Simulation summary

Task: estimate the PBEsol result for monoclinic HfO5W (space group Pm) (under biaxial strain of -2% in the (010) plane).
Answer: ε⊥ (normal to the (010) plane) 0.243 %

Q: What does PET-OMAD-S (machine-learned potential) give for NbC (space group P63/mmc) (on the lattice of NbN) (remark: without LO-TO splitting)?
A: The highest optical phonon frequency at Γ is 688 cm⁻¹.

Q: What does r2SCAN give for cubic Re3Si (space group Pm-3n)?
A: The formation energy from the elements is 0.22 eV atom⁻¹.
When Re3Si (phase not stated) is measured, the formation enthalpy is -12.6 kcal/mol (298 K).

Task: estimate the PET-MAD-S 1.6 (machine-learned potential) result for Si5Ge3 (space group P-43m) (at 2 GPa).
Answer: average volume per atom 20.6 A^3/atom

Q: What does PBE give for tetragonal InLiSe4Zn2 (space group I-42m) (pressure: 0.5 GPa)?
A: The average volume per atom is 24.8 A^3/atom.

Task: estimate the GW (G0W0 from PBEsol) result for epsilon-InSe (space group P-6m2).
Answer: computed energy gap 0.77 eV
When InSe (P-6m2) is measured, the band gap is 1.31 eV (4 K, near-band-edge photoluminescence peak).

Q: What does PBE+U give for monoclinic CoK3O8V2 (space group C2/m)?
A: The lattice constant a is 9.831 Å, the lattice constant b is 5.804 Å, the lattice constant c is 7.529 Å and the ∠(a, c) of the conventional cell is 92.00 °.

Task: estimate the LDA result for rhombohedral Co2Fe3Pd2 (space group R3m) (uniaxially strained by -3.6% along [0001]).
Answer: average volume per atom 11.6 A^3/atom

Q: What does PBEsol give for BaFCl (space group P4/nmm)?
A: The static dielectric constant is 8.9.

Task: estimate the LDA result for rhombohedral AsSbSeTe2 (space group R3m).
Answer: lowest q = 0 optical phonon frequency ν_opt (minus sign if imaginary) 52.73 cm⁻¹

Task: estimate the PBEsol result for trigonal AlAsGa2Li2 (space group P3m1).
Answer: lattice constant a 4.282 Å, lattice constant c 6.768 Å, theoretical density 3.943 g/cm^3, mean nearest-neighbour (NN) spacing 2.647 Å, shortest center-to-vertex distance in the Li coordination polyhedron 2.757 Å and longest Li–X distance (X = first-shell neighbor) 3.055 Å

Task: estimate the SevenNet-l3i5 (machine-learned potential) result for orthorhombic ordered Hf0.25Ti0.75O2 (space group Immm).
Answer: total-energy difference E − E(ordered Cmmm) 2.108 meV atom⁻¹

Q: What does PBE give for SnSi3O8 (space group C2/m) (-0.5% biaxial strain in the (100) plane)?
A: The computed minimum vertical band gap is 3.146 eV.

Q: What does r2SCAN give for rhombohedral LiPd (space group R-3m) (remark: doubtful: it includes the strain energy of another functional's geometry)?
A: The total energy with respect to the P-6m2 structure is 2.19 meV atom⁻¹.

Q: What does GW (G0W0 from PBE) give for hexagonal Br2ClCs3 (space group P-6m2)?
A: The computed minimum vertical band gap is 6.818 eV.

Q: What does LDA give for hexagonal cadmium(II) telluride (under biaxial strain of -3% in the (0001) plane)?
A: The average volume per atom is 32.3 A^3/atom.
When unstrained CdTe (F-43m) is measured, the volume is 34.01 Å³/atom (diffraction).